Compound & Space group & Case & Method & Remark & Result & experimental value \\
\hline
RhSb3 & Im-3 & - & r2SCAN & - & cohesive energy 3.71 eV per atom & - \\
layered LiVO2 & R-3m & - & PBE0 & - & computed least direct gap 3.84 eV & - \\
defect chalcopyrite mercury thiogallate & I-4 & r2SCAN-optimized structure & HISS & - & computed band gap 3.12 eV & band gap = 2.84 eV \\
tetragonal LaC2 & I4/mmm & - & BLYP & - & energy of formation -0.30 eV per atom & formation enthalpy = -17 kcal/mol (298 K) \\
rock-salt sodium chloride & Fm-3m & - & HSE06 & - & energy of formation -1.93 eV per atom & formation enthalpy = -411 kJ/mol, or -2.13 eV/atom (298 K, bomb calorimetry) \\
corundum-type Mg4Ta2O9 & P-3c1 & geometry: r2SCAN-rVV10 & r2SCAN & of the electrons alone, at long wavelengths & refractive index 1.90; birefringence 0.0200 & - \\
MgCu2-type ZrFe2 & - & - & rev-vdW-DF2 & - & elastic constant C33 233 GPa; elastic constant C44 81.0 GPa; elastic constant C66 81.0 GPa & - \\
rock-salt neodymium nitride & - & - & PBE & - & energy of formation -1.32 eV per atom & formation enthalpy = -327 kJ/mol, or -1.69 eV/atom (rock salt) \\
L12 ZrRh3 & Pm-3m & - & rev-vdW-DF2 & - & isotropic shear modulus 118 GPa; isotropic Young's modulus 302 GPa; isotropic Poisson's ratio 0.276; elastic constant C11 336 GPa; elastic constant C12 170 GPa; elastic constant C13 170 GPa & - \\
Li2SO4·H2O & P2_1 & r2SCAN-optimized structure & PBE0 & - & computed least direct gap 8.47 eV & - \\
mullite-type BiMn2O5 & - & geometry: r2SCAN-rVV10 & HSE06 & on the structure from r²SCAN+rVV10, of the electrons alone, at long wavelengths & refractive index 2.52; birefringence 0.261 & - \\
Fe2BP3O12 & P6_3/m & - & r2SCAN+U & - & energy of formation -2.33 eV per atom & - \\
Eu2ZnGe2OS6 & P-42_1m & - & LAK & - & spin moment of Eu 6.85 μB & - \\
Al2W3O12 & Pbcn & - & AM05 & - & computed least direct gap 4.56 eV & - \\
CdP4 (cadmium tetraphosphide) & P2_1/c & r2SCAN-optimized structure & G0W0 from r2SCAN & - & computed least direct gap 1.26 eV & optical gap = 1.0 eV (monoclinic, polycrystal, 300 K, optical absorption edge) \\
Cr23C6 & Fm-3m & - & r2SCAN & - & energy of formation 0.09 eV per atom & formation enthalpy = -289.9 kJ/mol (298 K, adiabatic oxygen combustion calorimetry) \\
Bi7O5F11 & C2 & - & r2SCAN+rVV10, corrected for spin-orbit coupling & - & computed least direct gap 3.97 eV & band gap = 4.05 eV (UV-vis diffuse reflectance) \\
AlB2-type magnesium diboride & - & - & B3LYP & - & energy of formation -0.18 eV per atom & formation enthalpy = -13.3 kcal/mol, or -0.192 eV/atom (298 K) \\
ThOTe & P4/nmm & - & HSE06, corrected for spin-orbit coupling & it relaxed far from the starting structure & computed least direct gap 1.05 eV & optical gap = 1.45 eV (at an unstated temperature, by optical absorption, on a single crystal) \\
RbCoF3 (rubidium cobalt fluoride) & Pm-3m & - & PBE+U & - & lattice constant a 4.196 Å & a = 4.127 Å \\
monoclinic lithium carbonate & - & - & r2SCANh & - & static permittivity 5.2 & static permittivity = 4.9 (291 K, at 0.2 MHz) \\
alpha-cadmium arsenide & I4_1/acd & - & vdW-DF3-opt2 & - & volume 26.0 Å³ per atom & volume = 25.36 Å³/atom (100 K, diffraction) \\
zinc-blende magnesium sulfide & - & - & PBEsol & - & lattice constant a 5.652 Å & a = 5.62 Å (zincblende) \\
Ba2ZnWO6 (barium zinc tungstate) & Fm-3m & - & HSEsol & - & static permittivity 30.4 & static permittivity = 29.1 (ceramic, at 6.8 GHz, sintered at 1330 C) \\